crystal	symmetry	case	method	result	measured
NbReS2Se2	P-6m2	at 6 GPa	PBE+D3(BJ)	cell volume per atom 17.4 Å³ per atom	-
indium germanate (In2Ge2O7)	Fd-3m, no. 227	(001) biaxial strain, ε = +2%	r2SCAN meta-GGA	cell volume per atom 10.8 Å³ per atom	unstrained In2Ge2O7 (C2/m): volume = 12.54 Å³/atom (diffraction)
rock salt lead(II) selenide	-	pressurized to 4 GPa	r2SCAN meta-GGA	unit cell dimension a 6.043 Å; mass per unit volume 8.616 g/cc; average nearest-neighbor distance 3.021 Å; min. Se–1NN distance 3.021 Å; longest Se bond length in the first coordination shell 3.021 Å; relative volume change -6.462 %	PbSe (NaCl type, Fm-3m) at ambient pressure: a = 6.15 Å; PbSe (clausthalite, Fm-3m) at ambient pressure: density = 8.1 g/cm³ (288 K)
Ti3Al	P63/mmc	-1.5% biaxial strain in the (0001) plane	GGA-PBEsol	unit cell dimension a 5.598 Å; lattice parameter c 4.641 Å; mass per unit volume 4.499 g/cc; average nearest-neighbor distance 2.759 Å; min. Ti–1NN distance 2.746 Å; longest Ti bond length in the first coordination shell 2.852 Å	Ti3Al (α2, P63/mmc): a = 5.738, c = 4.61 Å (polycrystal, Cr-containing alloy after electromagnetic levitation melting, residual oxygen, X-ray diffraction); unstrained Ti3Al (P63/mmc): density = 4.2 g/cm³
Al2AsN	P4/mmm, no. 123	uniaxial strain ε = -3% along [100]	r2SCAN meta-GGA	D(E) averaged from about 0.2 eV below to about 0.2 eV above E_F 0.107 states/eV per atom; strain energy E_s 9.353 meV per atom; uniaxial stress (tension positive) -7.949 GPa	-
4H-silicon carbide	-	uniaxial strain ε = +3% along [0001]	r2SCAN meta-GGA	ε_s 10.1	unstrained SiC (4H, P63mc): static permittivity = 9.7 (300 K)
SiGe	P-6m2, no. 187	[11-20] axis strained by +2%, remaining dimensions unchanged	GGA-PBEsol	average nearest-neighbor distance 2.387 Å; min. Si–1NN distance 2.370 Å; longest Si bond length in the first coordination shell 2.417 Å	-
VNbO4	I-4m2	-1% biaxial strain in the (001) plane	GGA-PBEsol	unit cell dimension a 3.818 Å; lattice parameter c 9.817 Å; mass per unit volume 4.823 g/cc; average nearest-neighbor distance 1.957 Å; min. V–1NN distance 1.959 Å; longest V bond length in the first coordination shell 2.032 Å	-